compound; symmetry; system; functional; remark; result; experiment
Ag₂KSbS₄; I4̄2m; holes in the valence band; HSE06+SOC; -; "S at carrier concentration 1e+18 cm⁻³ and T = 600 K 518 μV/K; S at carrier concentration 1e+19 cm⁻³ and T = 600 K 322 μV/K; S at carrier concentration 1e+20 cm⁻³ and T = 600 K 148 μV/K; S at carrier concentration 1e+21 cm⁻³ and T = 600 K 83 μV/K"; -
TlC₄O₂F₂; P1̄; electrons as charge carriers; r2SCAN+SOC; -; "S at carrier concentration 1e+18 cm⁻³ and T = 900 K -651 μV/K; S at carrier concentration 1e+19 cm⁻³ and T = 900 K -453 μV/K; S at carrier concentration 1e+20 cm⁻³ and T = 900 K -257 μV/K; S at carrier concentration 1e+21 cm⁻³ and T = 900 K -73 μV/K"; -
Gd₃WO₉B; P6₃; absolute temperature 600 K; r2SCAN meta-GGA; -; "lattice thermal conductivity κ_L in the a direction 1.5 W/mK; lattice thermal conductivity along [010] 1.5 W/mK; κ_lat (c axis) 1.9 W/mK"; -
K₂LiN₃H₆; P4₂/m; -; r2SCAN meta-GGA; -; ΔH_f -0.5 eV/atom; -
TlSe-type InKS₂; -; absolute temperature 300 K; r2SCAN meta-GGA; -; "force from third-order IFCs as % of that from second-order IFCs at classical thermal displacements 22; percent of heat-carrying phonon scattering due to four-phonon processes 15; tunnelling contribution as a percentage of thermal conductivity 5"; -
Ca2Mn3O8; C2/m; at 300 K; r2SCAN+U; -; "force from third-order IFCs as % of that from second-order IFCs at classical thermal displacements 13; percent of heat-carrying phonon scattering due to four-phonon processes 3; tunnelling contribution as a percentage of thermal conductivity 2"; -
Sc₅Cl₈; C2/m; -; r2SCAN+rVV10; -; distance between the nearest scandium and chlorine atoms 2.46 Å; -
Ba₂Ge; Pnma; absolute temperature 600 K; r2SCAN meta-GGA; -; "median mean free path of heat-carrying phonons 5.9 nm; v_median of heat-carrying phonons 1.3 km s⁻¹; median phonon lifetime (heat-carrying modes) 4.3 ps"; -
L12 TiIr3; Pm-3m; -; r2SCAN meta-GGA; -; "slope of ω(P) for the highest-energy phonon 2.2 cm-1/GPa; Gruneisen parameter of the highest phonon mode 3.31; minimum mode Grüneisen parameter γ_min (ω ≥ 50 cm-1) 2.6; bulk modulus 319 GPa"; -
MnP-type PdSi; -; -; r2SCAN meta-GGA; -; "u_rms(Pd) along a at 298 K 0.068 Å; root mean square displacement (RMSD) of Pd along the crystallographic b axis at 298 K 0.082 Å; rms thermal displacement of Pd atoms parallel to c at 298 K 0.069 Å; u_rms(Si) along a at 298 K 0.075 Å; root mean square displacement (RMSD) of Si along the crystallographic b axis at 298 K 0.077 Å; rms thermal displacement of Si atoms parallel to c at 298 K 0.074 Å"; -
MgAs2; I4122; -; r2SCAN meta-GGA; -; "average phonon frequency of the Mg atoms 218 cm-1; average phonon frequency of the As atoms 161 cm-1"; -
zabuyelite (Li₂CO₃); -; -; r2SCAN meta-GGA; without LO-TO splitting; highest-frequency Γ mode without LO–TO splitting 1489 cm-1; highest zone-centre phonon = 1468 cm⁻¹ (powder, ATR infrared spectroscopy)